Formula, Symmetry, System, Method, Remark, Highest Γ-point phonon frequency [cm-1], measured
SnSi4C5, P3m1, -, GFN1-xTB (tight binding), without LO-TO splitting, 864, -
WC-type NbN, -, -, SevenNet-0 (machine-learned potential), without LO-TO splitting, 576, -
Mo1 S1 Te1, No. 160, "+2% strain along the [1-100] axis, no transverse cell relaxation", rVV10, without LO-TO splitting, 385, -
orthorhombic NiGe, -, -, PET-OMat-S (machine-learned potential), without LO-TO splitting, 263, -
CsTlHfF6, P3m1, -, GGA-PBEsol, without LO-TO splitting, 575, -
rock-salt TaC, Fm-3m, -, GGA-PBEsol, without LO-TO splitting, 563, -
cadmium titanium chloride CdTiCl6, -, free-standing 2D crystal, GGA-PBE, without LO-TO splitting, 362, -
D022 TiAl3, -, -, PET-OMat-S (machine-learned potential), without LO-TO splitting, 340, -
Ir-Pb compound Ir3Pb, No. 221, -, r²SCAN, without LO-TO splitting, 167, -
tin silicide SnSi5, No. 156, (0001) in-plane biaxial strain of -1.2%, GGA-PBEsol, without LO-TO splitting, 483, -
PbAs2S2Te2, R3m, -, DFT-LDA, without LO-TO splitting, 230, -
hafnium sulfide HfS2, No. 205, -, optB88-vdW, without LO-TO splitting, 352, "HfS2 (P-3m1): highest zone-centre phonon = 336 cm⁻¹ (single crystal, Raman scattering)"
Sb2 Se2 Te1, No. 160, (0001) in-plane biaxial strain of +2%, PBE+D3(BJ), without LO-TO splitting, 183, -
Ge2 O6 Sn1, No. 15, -, PET-MAD-S 1.6 (machine-learned potential), without LO-TO splitting, 960, -
Si3Ge5, P-43m, -, CHGNet 0.3.0 (machine-learned potential), without LO-TO splitting, 213, -
barium zirconium tin oxide Ba2ZrSnO6, No. 123, -, GGA-PBE, without LO-TO splitting, 711, -